First-principles data

When hexagonal carborundum in P6$_3$/mmc is calculated with optB86b-vdW, the DOS within ~0.2 eV of E$_F$ is 0.105 states/eV per atom.
We ran DFT (PBEsol) on rhombohedral AlFeLa$_2$O$_6$ in R$\bar{3}$ (-1.5% [0001] uniaxial strain) (remark: doubtful) and found that its net magnetic moment μ is 0.23 μB/atom.
We ran DFT (PBE) on monoclinic ordered W$_{0.5}$Mo$_{0.5}$Si$_2$ in C2/m (strained +1.5% in shear between [001] and [010]) and found that its calculated energy gap is 0.00 eV.
When hexagonal SSeSn in P6$_3$mc (at the lattice parameters of WSSe) is calculated with hybrid DFT (HSE06), the calculated energy gap is 0.00 eV. Experimentally, SSeSn (alloy, P-3m1) has a band gap of 1.59 eV (nanostructure, diffuse reflectance).